Simulation summary

When trigonal Cu2MgSi2Y (P-3m1) (cell parameters taken from MgYPt2Si2) is calculated with PBEsol, the c-axis resistivity–mean free path product is 11.57 10⁻¹⁶ Ω m².

When α-P2W ((100)-plane biaxial strain: +1.5%) is calculated with rMS-RPBEl, the volume per atom is 15 A^3/atom. When unstrained P2W (C2/m) is measured, the volume is 14.60 Å³/atom (diffraction).

When rhombohedral AgBaIn2 (R3m) is calculated with WC, the volume per atom is 30 A^3/atom.

When rhombohedral N4Zr3 (R-3m) ((0001)-plane biaxial strain: -0.8%) is calculated with PBEsol, the lowest zone-centre optic mode frequency (negative when imaginary) is 91.67 cm⁻¹, the orientation-averaged phonon thermal conductivity at 300 K is 10.42 W/(m·K), the lattice thermal conductivity κ⊥ (normal to c) at 300 K is 11.36 W/(m·K), the phonon thermal conductivity along the c-axis at 300 K is 8.555 W/(m·K) and the orientation-averaged phonon thermal conductivity at 300 K for isotopically pure material is 10.59 W/(m·K).

We ran HSE06 on pyrite-type GeO2 and found that its calculated Eg is 3.2 eV. In experiments on GeO2 (rutile, P42/mnm), the band gap is 4.6 eV (single crystal, spectroscopic ellipsometry).

When orthorhombic CaS3 (Aea2) ((001)-plane biaxial strain: -0.75%) is calculated with r²SCAN, the volume per atom is 22 A^3/atom.

When trigonal Hf2Ru (P-3m1) is calculated with PET-MAD-S 1.6 (machine-learned potential), the lowest zone-centre optic mode frequency (negative when imaginary) is 92.81 cm⁻¹.

We ran AM05 on cubic BeCd3S4 (P-43m) ((001)-plane biaxial strain: -0.5%) and found that its calculated smallest valence-to-conduction band gap at the same k-point is 1.735 eV.

When HfVAl2 (I4/mmm) is calculated with r²SCAN, the density is 7.191 g/cm^3, the ⟨dNN⟩ is 2.830 Å, the length of lattice vector a is 4.002 Å, the c lattice constant is 8.172 Å and the average of the 12 shortest interatomic distances from the Hf site is 2.850 Å.

We ran PBEsol on orthorhombic Hf2MoNb3 (Cmmm) and found that its longitudinal sound speed in the polycrystalline material is 4.474 km s⁻¹, its transverse sound velocity vt of the polycrystalline aggregate is 2.109 km s⁻¹ and its Debye temperature (elastic) is 267.9 K.

We ran HSE06 on tetragonal BiNbZr (I4/mmm) and found that its volume per atom is 22 A^3/atom.

When monoclinic N3Nb2V4 (C2) is calculated with LDA, the electronic density of states near the Fermi level (within about 0.4 eV) is 0.610 states/eV per atom.